First-principles data

PBE+D3(BJ) run on TaMoS2Se2 (No. 156) finished: cell volume per atom = 19.3 Å³ per atom
DFT (PBE) run on CuHgSBr (No. 51), ε_biax = +1% in the (100) plane finished: a = 9.996 angstrom, b lattice parameter = 4.175 angstrom, c = 9.731 angstrom, theoretical density = 6.152 g/cm3, mean NN distance = 2.417 angstrom, shortest Cu–X distance (X in the first shell) = 2.289 angstrom; vs lab value: CuHgSBr (Pmma): a = 10.009, b = 4.138, c = 9.184 Å (diffraction, on the paper's own axes); unstrained CuHgSBr (orthorhombic): density = 6.57 g/cm³ (298 K, experimental density)
GFN1-xTB (tight binding) run on SiGe (P63mc), -3% biaxial strain in the (11-20) plane finished: lowest zone-center optical phonon frequency (negative if imaginary) = 43.58 cm⁻¹
DFT (PBE) run on La2RuAlO6 (No. 123), P = 3 GPa finished: density of electronic states g(E) within roughly 0.2 eV on either side of the Fermi level = 0.296 states/eV per atom, spin polarisation in the vicinity of the Fermi level = -21.42 %, max. atomic spin moment ms = 0.478 μB
HSE06@PBE run on ordered Cd0.5Zn0.5Te (No. 156), P = 6 GPa finished: calculated smallest direct gap = 1.929 eV
DFT (PBE) run on YGa3Te4 (No. 97) finished: formation enthalpy = -0.45 eV atom⁻¹
LDA+U run on ScCu2InO4 (P-3m1) finished: cell volume per atom = 12.8 Å³ per atom
DFT (PBE) run on Pt3Zn3AlSn (No. 38), P = 6 GPa finished: maximum first-shell bond length around platinum = 3.019 angstrom, relative volume change = -4.072 %
DFT (PBEsol) run on GaAlNBi (No. 25) (remark: doubtful) finished: Fermi velocity averaged over the Fermi surface = 7.165 10⁵ m/s
PBE+D3(BJ) run on AlB7P8 (Imm2) finished: cell volume per atom = 16.2 Å³ per atom
HSEsol run on ZnAl2S4, sheet finished: calculated bandgap = 0.00 eV
MACE-MPA-0 (machine-learned potential) run on Mo6Cu7 (No. 166) finished: C44 = 73.54 GPa, νH = 0.358, longitudinal acoustic velocity (polycrystalline average) = 6.066 km/s, isotropic aggregate VS = 2.855 km/s, elastic Debye temperature θD = 402.2 K